Computed values

| compound | space group | system | theory | V/N [Å3/atom] | experiment |
|---|---|---|---|---|---|
| Ga₂Au₂SiO₄ | P1̄ | no spin | r²SCAN | 15.2 | - |
| Rh₃Fe₂Nb | P4̄m2 | - | r²SCAN | 13.7 | - |
| Pd₆RhFe | Fm3̄m | - | r²SCAN | 14.6 | - |
| Mo₃InN₅ | P31m | - | r²SCAN | 11.1 | - |
| Nb₂SnO₇ | Pnna | - | r2SCAN+rVV10 | 12.0 | - |
| RhTa | P4/mmm | - | r²SCAN | 15.6 | - |
| Rh2VO6 | P42/mnm | - | r²SCAN | 10.2 | - |
| Cr₃La | P4/nmm | - | r²SCAN | 21.5 | - |
| MgHfPt2Sb2 | Pmn21 | - | r2SCAN+rVV10 | 19.9 | - |
| TaCu₄O₄ | R3̄m | - | r²SCAN | 11.4 | - |
| beryllium oxide | P6₂22 | - | r²SCAN | 6.5 | BeO (P63mc): volume = 6.90 Å³/atom (diffraction) |
| Tl₂Mn(SO₄)₂·6H₂O | P2₁/c | - | r2SCAN+U+rVV10 | 10.8 | - |